First-principles data

KGaH₂ (P3₁21) was studied in DFT (r2SCAN), where its computed minimum direct band gap equals 2.65 eV. ε-FeSi (P2₁3) was studied in DFT (r2SCAN) (remark: the magnetic order is undecided), where its net magnetization equals 0.0 μB/atom. Measurements on FeSi (phase not stated) find a saturation moment per atom of 0.1 μB (5 K, disordered alloy, per Fe atom, magnetisation measurements). Tl₂MgS₂(010) surface (Ibam) was studied in r2SCAN+rVV10, where its surface formation energy equals 0.3 J m-2. CrPt₅P(001) surface (P4/mmm) was studied in RPBE, where its ΔE_H (RPBE) equals -0.23 eV, its RPBE adsorption energy of CO equals -0.96 eV and its RPBE adsorption energy difference ΔE_H − ΔE_CO equals 0.73 eV. Within DFT (r2SCAN), Ca₂AuSi (C2/m) is found to have a net magnetization of 0.0 μB/atom. Within optB86b-vdW, Tl₃GaS₃ (Cmc2₁) is found to have an E_form of -0.5 eV per atom. NaMoO₂(PO₄) (Fddd) (compare: structure) was studied in DFT (LDA), where its V0 (LDA) equals 13.98 Å3/atom and its formation energy in the local density approximation equals -2.368 eV per atom. In the lab, NaMoO2(PO4) (P21/c) shows a volume of 12.76 Å³/atom (diffraction). Within VASP (PBEsol with hybrid band edges), GaAs with 10^18.8 beryllium dopant atoms per cubic centimetre, synthesized at 800 °C with the anion share set to 0.6 (remark: in holes, at the solubility limit) is found to have a log₁₀(doping limit/cm⁻³) of 20.07. ScCu3ZnIn (R3m) was studied in DFT (r2SCAN), where its net magnetization equals 0.0 μB/atom. Within DFT (r2SCAN), baddeleyite-type NbON (P21/c) is found to have a net magnetization of 0.0 μB/atom. Within hybrid DFT (HSE06), hexagonal ZnTe (P6₃mc) is found to have a computed minimum direct band gap of 2.33 eV. Experiment gives ZnTe (P63mc) a band gap of 2.3 eV (nanostructure, micro-photoluminescence of single nanowires at room temperature). Within r2SCAN+rVV10, SnSiO₄ (Cmcm) is found to have a volumetric mass density of 5.03 g/cm3, a ΔE vs. competing phases of 114 meV per atom and a cohesive energy of 5.67 eV per atom. CdAlBSe4 (I-4) was studied in GW (G₀W₀@r2SCAN), where its computed band gap equals 3.3 eV. AcS (P6₃/mmc) was studied in r2SCAN+rVV10, where its average volume per atom equals 29 Å3/atom. simple cubic Po(211) surface was studied in r2SCAN+rVV10, where its WF equals 4.5 eV. BPSe₂S₂ (P4̄) (pH: 7) was studied in a Pourbaix diagram (r2SCAN+rVV10, with tabulated energies of ions and oxides), where its Pourbaix decomposition energy at pH 7 and 0 V equals 0.99 eV per atom, its mole fraction of constituent elements other than O and H leached or evolved as gas at 0 V, pH 7 equals 100 % and its Pilling–Bedworth ratio for the O-containing solids formed at pH 7 and 0 V equals 0.0. Within r2SCAN+rVV10, Bi2O2Te (I4/mmm) is found to have a volumetric mass density of 9.58 g/cm3, a ΔE vs. competing phases of -32 meV per atom and a cohesive energy of 3.68 eV per atom. YBi₂O₄Cl (P4/mmm) was studied in DD-RSH-CAM with spin-orbit coupling, where its computed band gap equals 2.8 eV. Experiment gives YBi2O4Cl (P4/mmm) a band gap of 2.5 eV (powder, diffuse reflectance). Within DFT-PBEsol, H/OH-functionalized (111) diamond (H:OH = 2:1, ε = −3%) is found to have a ΔE_graft of 0.313 eV per site. SrBi₂O₆(0001) surface (P3̄1m) was studied in HSE06, with the vacuum from r2SCAN+rVV10, where its HSE06 ionization potential equals 6.58 eV and its EA (HSE06, most stable surface) equals 3.77 eV. Within DFT (r2SCAN), NdTcSi (Pnma) (remark: 4f moments left out) is found to have a net magnetization of 0.0 μB/atom. Within hybrid DFT (HSE06), CaBeH₄ (I4₁/a) is found to have a computed minimum direct band gap of 4.64 eV. Within r2SCAN+rVV10, Se replacing Br in CuBeBr₃ (C222) is found to have a width of the acceptor-related luminescence band at room temperature of 0.30 eV and a HR factor of the defect of 6.6. Interstitial He in Ti8C5 (R-3m) was studied in DFT (r2SCAN), where its binding energy of a single interstitial He atom equals -2.54 eV, its excess volume of the cell with one added He atom over the pristine cell equals 4.1 Å3 and its change in total cell magnetisation on addition of one helium atom equals 0.00 Bohr magnetons.